First-principles data

When a sheet of GeSn2S3Se3 is calculated with DFT-LDA, the calculated minimum vertical band gap is 1.060 eV.
We ran r2SCAN+rVV10 on a sheet of PtS and found that its work function φ is 5.5 eV.
When cobalt monosilicide (CoSi) (Pm-3m) (using the OsSi cell parameters) is calculated with DFT-LDA (remark: without LO-TO splitting), the highest-frequency Γ mode without LO–TO splitting is 105 cm^-1. Experiment gives unstrained CoSi (P213) a highest zone-centre phonon of 420 cm⁻¹ (single crystal, infrared reflectivity).
We ran DFT (PBE) on a two-dimensional crystal of InGaSSe (strained -0.75% along both in-plane axes) and found that its lowest zone-center optical phonon frequency (negative if imaginary) is 50.87 cm^-1.
When Y3NiSi2 (Pnma) is calculated with DFT (PBE), the largest atomic spin magnetic moment is 0.000 Bohr magnetons.
When Pb2HfTiO6 (R3m) is calculated with SevenNet-0 (machine-learned potential) (remark: without LO-TO splitting), the highest-frequency Γ mode without LO–TO splitting is 773 cm^-1.
We ran optB88-vdW on zirconium ditelluride (ZrTe2) (P-3m1) (ε_biax = +2% in the (0001) plane) (remark: without LO-TO splitting) and found that its highest-frequency Γ mode without LO–TO splitting is 201 cm^-1.
We ran WC on MgPbS2 (R3m) (remark: without LO-TO splitting) and found that its highest-frequency Γ mode without LO–TO splitting is 323 cm^-1.
When Ca3Ag3PAs2 (P-6) (ε_biax = -2.4% in the (0001) plane) is calculated with DFT (PBEsol), the total energy per atom referenced to zero strain is 10.11 meV per atom and the mean in-plane stress (negative in compression) is -3.490 GPa.
We ran PET-OMat-S (machine-learned potential) on MgZnO2 (Pmmn) (ε_biax = -1% in the (010) plane) and found that its atomic volume is 10 A^3/atom.
When SnGeSi2O8 (P2/m) (-0.75% biaxial strain in the (001) plane) is calculated with DFT-LDA, the directional harmonic mean hole mass ⟨1/m_h*⟩⁻¹ is 1.360 mₑ.
We ran PET-OMat-S (machine-learned potential) on InGaZnO4 (R3m) (+1.2% biaxial strain in the (0001) plane) and found that its total energy per atom referenced to zero strain is 2.559 meV per atom and its mean in-plane stress (negative in compression) is 2.748 GPa.